Computed values

[DFT-r2SCAN] hexagonal Mg4NiPdGe2 (#187): atomic volume = 17.0 Å³ per atom
[vdW-DF-C09] orthorhombic BaPbAl4Se4Te4 (#21): atomic volume = 30.3 Å³ per atom
[DFT-r2SCAN] orthorhombic Ti3Re4Si (#47): ΔE_f = -0.41 eV atom⁻¹
[DFT-PBEsol] elpasolite Cs2NaYBr6 (Fm-3m), +0.8% biaxial strain in the (001) plane: atomic volume = 35.8 Å³ per atom [experiment: unstrained Cs2NaYBr6 (Fm-3m): volume = 36.12 Å³/atom (diffraction)]
[DFT-r2SCAN] tetragonal CoB (#141): unit cell dimension a = 2.929 Å, c-axis lattice parameter = 14.25 Å, volumetric mass density = 7.578 g/cm^3, average nearest-neighbor distance = 1.920 Å [experiment: CoB (Pnma): density = 7.25 g/cm³ (single crystal, 291 K, specific gravity)]
[HSE06+D3] triclinic C16H4F6P2Se2 (#2), 3 GPa: computed minimum direct band gap = 1.962 eV
[DFT-r2SCAN] trigonal ordered PbHg2S0.5Se2.5 (#156): ΔE_f = -0.29 eV atom⁻¹
[MACE-MPA-0 (machine-learned potential)] tetragonal LiZn2GaO4 (#121): min. optical phonon freq. at Γ (imag. as negative) = 147.6 1/cm